Calculated properties

Formula  Symmetry  Case  Method  Remark  Calculated band gap [eV]  experiment
Ge2SiP3  Cm, No. 8  ultrathin sheet, 2-layer-thick film  LDA  -  0.80  -
MgGeBr6  R3, No. 146  -  LDA  -  1.29  -
perovskite MgKF3  Pm-3m, No. 221  -  HSE06@PBE  -  9.54  -
BiSbTe3  P2/m  sheet, 2 layers  HSE06  -  0.72  -
Hf2Ta3C5  Cm, No. 8  -  PW91  -  0.00  -
Bi2O2S  I4/mmm  (100) surface, 3.8 Å film  PBE+D3(BJ)  -  1.70  -
GaAl2PAs2(100)  Imm2, No. 44  slab thickness = 9.9 Å  HSE06@PBE  -  1.42  -
ordered YSc3Al0.5In0.5N5  Pm, No. 6  -  HSE03  -  1.13  -
NiAg3Cu4  Cm  -  r²SCAN+rVV10  -  0.00  -
YKC4  C2/m, No. 12  -  PBE  -  2.21  -
delafossite CoPdO2(10-10)  R-3m, No. 166  slab thickness = 5.8 Å  r2SCAN  -  0.00  bulk CoPdO2 (delafossite, R-3m): band gap 0 eV (metallic, no gap)
Ga2NiS4  P-3m1, No. 164  ultrathin sheet, 2-layer-thick film  r2SCAN  not the ground state  1.12  bulk Ga2NiS4 (trigonal layered, P-3m1): optical gap 1.5 eV (single crystal, reflectance with Kramers-Kronig analysis)